Simulation summary

## lutetium copper zinc selenide LuCuZnSe3 (R3m)
DD-r2SCANH with spin-orbit coupling results
computed bandgap: 2.03 eV

## (20-23) Cr2GeC MAX phase surface
r2SCAN meta-GGA results
surface energy per unit area: 1.71 J/m^2

## YNbO4 (I41/amd)
r2SCAN meta-GGA results
net magnetic moment μ: 0.00 Bohr magnetons per atom

## titanium oxide TiO2 (C2/m)
r2SCANh results
computed bandgap: 3.97 eV
measured: TiO2 (anatase, I41/amd): band gap 3.2 eV (bulk value)

## kagome FeSn (P6/mmm)
r2SCAN meta-GGA results
cell volume per atom: 18.4 A^3/atom
measured: volume 18.15 Å³/atom (diffraction)

## CoCr2O4 spinel
HSE06 hybrid DFT results
computed bandgap: 3.90 eV
measured: band gap 2.5 eV (single crystal, 10 K, optical conductivity onset from reflectivity)

## Pt5In3 (Pbam)
r2SCAN meta-GGA results
formation energy per atom: -0.50 eV per atom

## ZnAl intermetallic (P63/mmc)
r2SCAN+rVV10 results
net magnetic moment μ: 0.00 Bohr magnetons per atom

## Ag2 Be1 Ge1 S4 (Pc)
HSE06 hybrid DFT results
formation energy per atom: -0.53 eV per atom

## cesium zinc indium selenide Cs7Zn12InSe16 (P1)
HSE06 hybrid DFT results
computed bandgap: 3.38 eV

## HgAl intermetallic (P4/nmm), (102) surface plane, slab: large
r2SCAN meta-GGA results
adsorption energy E_ads of Cl at the r2SCAN level: -1.38 eV

## zinc beryllium sulfide Zn4BeS5 (I-4m2)
r2SCAN+rVV10 results
formation energy per atom: -1.00 eV per atom